DFT results

* orthorhombic Rh₂Al₃In₃ in Pmc2₁, #26, at 2 GPa: PET-OMat-S (machine-learned potential) volume 18.4 Å³/atom
* monoclinic Fe₆CoNi₅ in P2/m, #10, at 9 GPa: PET-OMat-S (machine-learned potential) volume 10.1 Å³/atom
* Ba2RuNbO6 in P4/mmm, P4/mmm order with 67% unlike pairs: PET-OMat-S (machine-learned potential) volume 13.8 Å³/atom
* La4Ni4Ge2AsP in Imm2: GGA-PBEsol volume 19.9 Å³/atom
* monoclinic BaAl₂ZrO₆ in P2₁/c, #14, at 10 GPa: PET-OMat-S (machine-learned potential) volume 13.0 Å³/atom
* monoclinic PbGe₃SSe₃ in Cm, #8, -2.25% uniaxial strain along [010]: GGA-PBEsol volume 22.8 Å³/atom
* BaFeS2O8 in P-3m1, +1.5% uniaxial strain along [0001]: GGA-PBEsol volume 14.3 Å³/atom
* cubic Na₂O in Fd-3m, #227, -1% biaxial strain in the (111) plane: r²SCAN0 volume 40.2 Å³/atom; vs observed: unstrained Na2O (Fm-3m): volume 14.25 Å³/atom (diffraction)
* monoclinic Sc₂CoNiZn₂ in C2/m, #12: PET-OMat-S (machine-learned potential) volume 15.1 Å³/atom
* hexagonal CHCl₃ in P6₃, #173, at 8 GPa: rVV10 volume 15.0 Å³/atom
* monoclinic In₂Ga₃Sb₅ in Cm, #8: HSE06 hybrid DFT volume 31.3 Å³/atom
* orthorhombic N in Immm, #71, at 4.5 GPa: MACE-MPA-0+D3(BJ) (machine-learned potential) (remark: doubtful: it relaxed to a cell whose proportions differ from the given one's by over 8%) volume 16.4 Å³/atom
* hexagonal Mg₄NiPdGe₂ in P-6m2, #187: PET-OMat-S (machine-learned potential) volume 17.5 Å³/atom
* trigonal RbMgBiCl₆ in P312, #149, at 1.5 GPa: r2SCAN meta-GGA volume 29.4 Å³/atom
* tetragonal BiNbO₄ in I4₁/a, #88: CHGNet 0.3.0 (machine-learned potential) volume 13.8 Å³/atom; vs observed: BiNbO4 (P-1): volume 13.55 Å³/atom (diffraction)
* tetragonal Pt₂Si, +2% uniaxial strain along [110]: GGA-PBEsol volume 15.4 Å³/atom; vs observed: unstrained Pt2Si (I4/mmm): volume 15.49 Å³/atom (diffraction)
* HgSnBi2 in Fm-3m, at 4.5 GPa: PET-OMAD-S (machine-learned potential) volume 25.5 Å³/atom
* orthorhombic Li₈ZrSnO₈ in Amm2, #38: MACE-MPA-0 (machine-learned potential) volume 11.1 Å³/atom
* Z-phase TaCrN in P4/nmm: LAK volume 11.4 Å³/atom
* hexagonal Ca₃Au₂AgTl₃ in P-62m, #189, +1.5% biaxial strain in the (0001) plane: r2SCAN meta-GGA volume 25.0 Å³/atom
* Ta6Al7 in R-3m: GGA-PBEsol volume 15.9 Å³/atom
* trigonal Ba₃SSe₂ in P-3m1, #164, +2% biaxial strain in the (11-20) plane: MACE-MPA-0 (machine-learned potential) volume 36.9 Å³/atom
* hexagonal SrLiP in P6₃/mmc, #194: DFT-LDA volume 20.9 Å³/atom
* orthorhombic Ag₂CdTiSSe₃ in Amm2, #38: MACE-MPA-0 (machine-learned potential) volume 27.0 Å³/atom
* cubic BaMgYTaO₆ in F-43m, #216: HSE06 hybrid DFT volume 12.6 Å³/atom
* tetragonal TiCoNi₂Ge₂ in P4mm, #99: HSE06 hybrid DFT (remark: doubtful) volume 13.7 Å³/atom
* tetragonal AgNi₃Al₄ in P4/mmm, #123: AM05 volume 12.8 Å³/atom
* rhombohedral FeCo₄Ni₂ in R3m, #160, -1.5% biaxial strain in the (0001) plane: SevenNet-0 (machine-learned potential) volume 10.2 Å³/atom
* monoclinic Cu₆Si₂O₇ in P2/c, #13: SevenNet-0 (machine-learned potential) volume 11.8 Å³/atom
* rhombohedral Pd₃Cu₂ in R-3m, #166: r2SCAN meta-GGA volume 13.7 Å³/atom
* orthorhombic Ba₂WO₅ in Pnma, #62: PET-MAD-S 1.6+D3(BJ) (machine-learned potential) volume 15.1 Å³/atom
* CuSnSb2 in I-42d, at 3 GPa: r2SCAN meta-GGA volume 28.1 Å³/atom